Simulation summary

## Y$_2$Co$_2$Zn [P4/mbm, tetragonal], substitutional Al impurity at the Zn site (AlZn), substituted fraction x = 1/6
r²SCAN results
remark: doubtful: the cells may be in different spin or electronic states, so their differences needn't come from the stated change
substitution energy: -2.1 eV

## Zr$_6$CoSn$_2$ [P$\bar{6}$2m, hexagonal], neutral Co on the Sn site (CoSn), 27-atom simulation cell, with respect to the elemental phases
MS-B86bl results
remark: doubtful: it includes the strain energy of another functional's geometry
formation enthalpy: 2.0 eV

## Pb$_2$SnSeTe$_2$ [P3m1, trigonal], (11$\bar{2}$0) face, 6.7 Å thick film
r²SCAN results
valence band maximum below the vacuum level: 4.7 eV

## MnCoSe2 [P-4m2], sheet, 4 layers
rVV10 results
remark: doubtful
mean nearest-neighbour distance: 2.387 Å
thickness t measured between outermost atomic centres: 19.67 Å
average spacing between neighboring layers: 5.578 Å

## Pt$_4$Cu$_5$Ge [P$\bar{1}$, triclinic], (001) face, 11.5 Å thick film
GGA-PBEsol results
remark: doubtful: the average over energy may be far from the value at the Fermi level itself, and can even change the other way
average DOS within approximately ±0.2 eV of the Fermi level: 0.353 states/eV per atom

## Nb3Ru4Al [P4/mmm]
HSE results
average DOS within approximately ±0.2 eV of the Fermi level: 0.505 states/eV per atom

## ScZrCu$_4$Ga$_2$ [P$\bar{6}$m2, hexagonal]
r²SCAN results
lattice constant a: 4.178 Å
cell parameter along the c axis: 8.003 Å

## Ba2ThS6 [P42/nmc], (100) surface, 10.9 Å film
r2SCAN+SOC results
remark: doubtful: it includes the strain energy of another functional's geometry
surface energy γ: 0.5 J/m^2

## NbV$_3$O$_8$ [Pm, monoclinic]
LDA results
average DOS within approximately ±0.4 eV of the Fermi level: 0.515 states/eV per atom
spin polarisation in the vicinity of the Fermi level: 89.01 %
largest on-site spin moment: 1.357 μ_B

## UB2C [Pmma], (001) surface, 4.1 Å film
HSE results
calculated VBM–CBM gap: 0.0 eV
measured: bulk UB2C (β, rhombohedral, R-3m): band gap = 0 eV (a metal, no gap)

## Sr2Pd4ZnSi3 [P-4m2]
TM results
remark: doubtful: it includes the strain energy of another functional's geometry
ΔE$_f$: -0.7 eV atom⁻¹

## La2MnNiO6 [P21/c]
r²SCAN results
largest on-site spin moment: 2.768 μ_B
measured: La2MnNiO6 (double perovskite): ordered moment = 3 μB (ceramic, for Mn, neutron diffraction)

## GaP [R-3m]
r2SCAN+D3(BJ) results
V/N: 20 Å3/atom
measured: GaP (F-43m): volume = 20.24 Å³/atom (diffraction)

## Ru$_2$IrSi$_3$ [P4/mmm, tetragonal]
r²SCAN results
lattice constant a: 2.957 Å
cell parameter along the c axis: 8.698 Å

## VSnS4 [Imma], (110) surface, 9.8 Å film
HSE results
calculated VBM–CBM gap: 0.0 eV

## cesium uranyl tetrachloride (Cs$_2$UO$_2$Cl$_4$) [C2/m, monoclinic], neutral vacancy on the O sublattice (VO), 36-atom supercell
DSH results
remark: doubtful
calculated width of the largest electronic gap close to E$_F$: 4.877 eV